Calculated properties

filled skutterudite CeFe4P12 by PET-OMat, Reuss's bound at 300 K, on a structure that the potential relaxed and DFT didn't -> B_0 146 GPa [measured: bulk modulus 162 GPa (filled skutterudite, high-pressure X-ray diffraction)]
RbPSe6 (Pca21) by revPBE+D3 -> ΔE_f -0.32 eV/atom
Cs2W3O9(TeO3) (P63, no. 173) by vdW-DF-cx -> single-crystal elastic constant C33 51.0 GPa, single-crystal elastic constant C44 21.6 GPa, single-crystal elastic constant C66 51.2 GPa
Li2EuGeS4 (I-42m) by vdW-DF-cx -> spin magnetic moment μ_S on the europium atom 6.78 μB
shandite-type Co3Sn2S2 by r²SCAN+rVV10 -> a 5.334 Å, c-axis lattice parameter 12.967 Å [measured: a = 5.367, c = 13.17 Å (powder XRD)]
V5Ge3 (I4/mcm) by B3LYP -> cell volume per atom 14.7 Å³/atom [measured: V5Ge3 (P63/mcm): volume 14.23 Å³/atom (diffraction)]
delta-YH2 (Fm-3m) by r²SCAN -> ΔE_f -0.80 eV/atom [measured: formation enthalpy -221.8 kJ/mol (cubic, 298 K)]
B1 NaF by r²SCANh -> Debye temperature 508 K [measured: Debye temperature 474.5 K (NaCl structure, from elastic constants)]
intermetallic HoAu3 (Pmmn, no. 59) by HSE06+D3 -> a 4.906 Å, cell length b 5.991 Å, c-axis lattice parameter 5.030 Å [measured: a = 4.966, b = 6.06, c = 5.086 Å (diffraction, on the paper's own axes)]
LiSrBO3 (P21/c, no. 14), using the r²SCAN-relaxed structure by r²SCANh -> calculated VBM–CBM gap 6.02 eV [measured: LiSrBO3 (P21/c): optical gap 5.81 eV (powder, Gd-doped phosphor study, sol-gel, diffuse reflectance)]
rock salt LiI by r²SCANh -> low-frequency dielectric constant 19.3 [measured: static permittivity 16.85]
sodium iridium oxide (Na2IrO3) (C2/m, no. 12) by revPBE+D3 -> net magnetization 0.17 Bohr magnetons per atom
scheelite-type CaMoO4 by HSEsol -> single-crystal elastic constant C33 134 GPa, single-crystal elastic constant C44 36.4 GPa, single-crystal elastic constant C66 45.4 GPa [measured: C33 127 GPa (powellite, single crystal, 298 K), C44 36.9 GPa (tetragonal 4/m, single crystal), C66 45 GPa (tetragonal 4/m, single crystal)]
forsterite (Mg2SiO4) (Pnma) by r²SCAN0 -> a 10.120 Å, cell length b 5.937 Å, c-axis lattice parameter 4.724 Å [measured: a = 10.198, b = 5.983, c = 4.753 Å (neutron powder diffraction, on the paper's own axes)]
terbium boride (TbB2) (P6/mmm, no. 191) by HSE06+D3 -> a 3.258 Å, c-axis lattice parameter 3.848 Å [measured: a = 3.296, c = 3.889 Å (diffraction)]
demicheleite-(Cl) (BiSCl) by optB88-vdW -> a 7.862 Å, cell length b 4.022 Å, c-axis lattice parameter 9.952 Å [measured: a = 7.751, b = 3.995, c = 9.992 Å (diffraction, on the paper's own axes)]
awaruite (FeNi3) by vdW-DF2 -> cell volume per atom 12.0 Å³/atom [measured: volume 11.14 Å³/atom (diffraction)]
cubic Mg2Ge by B3LYP -> Debye temperature 456 K [measured: Debye temperature 363 K (300 K)]
CsB3O5 (P212121, no. 19) by PBE+D3 -> ΔE_f -2.45 eV/atom
Nb2AlC MAX phase by r²SCAN -> Debye temperature 583 K [measured: Debye temperature 577 K (polycrystal, from elastic constants, ultrasonic speeds of sound)]
YAB (YAl3(BO3)4) (R32, no. 155) by revPBE+D3 -> ΔE_f -2.77 eV/atom
niobium fluoride (NbF5) (C2/m, no. 12) by vdW-DF2 -> cell volume per atom 14.8 Å³/atom [measured: volume 14.72 Å³/atom (diffraction)]
silver molybdenum oxide (Ag2MoO4) (Fd-3m, no. 227) by PBE+D3 (remark: D3 may have made this false; without LO-TO splitting) -> highest optical phonon frequency at Γ 839 cm^-1 [measured: highest zone-centre phonon 872 cm⁻¹ (powder, 295 K, micro-Raman)]
TmNi2B2C (I4/mmm) by MS2 -> sound velocity, longitudinal 6.10 km s⁻¹, v_T 3.17 km s⁻¹, Debye temperature 477 K [measured: TmNi2B2C (phase not stated): Debye temperature 320 K (1.5 to 400 K, calorimetric, specific heat)]
niobium iodide (NbI5) (P-1, no. 2), cell and ions relaxed in r2SCAN+rVV10 by an optimally tuned hybrid with spin-orbit coupling -> calculated VBM–CBM gap 1.26 eV [measured: NbI5 (phase not stated): band gap 1.0 eV]
nickel boride (Ni3B) (Pnma, no. 62) by r²SCAN -> energy required to separate the solid into free neutral atoms 5.28 eV/atom
KEuPSe4 (P21/m) by r²SCAN0 -> ΔE_f -1.23 eV/atom
Cu3CdTi4O12 (Im-3) by GGA-PBEsol -> ΔE_f -2.12 eV/atom
bromargyrite (AgBr) by r²SCANh -> a 5.792 Å [measured: a = 5.77 Å (sodium chloride structure, 298 K)]
trirutile CoTa2O6 by HSE -> ΔE_f -2.66 eV/atom
Er2CdS4 spinel, using the r²SCAN-relaxed structure by DD-RSH-CAM (remark: 4f levels left out) -> calculated minimum direct band gap 2.66 eV [measured: band gap 1.8 eV (spinel)]
cubic Laves phase CeAl2 by revPBE+D3 -> spin magnetic moment μ_S on the cerium atom 0.67 μB [measured: ordered moment 0.53 μB (for Ce)]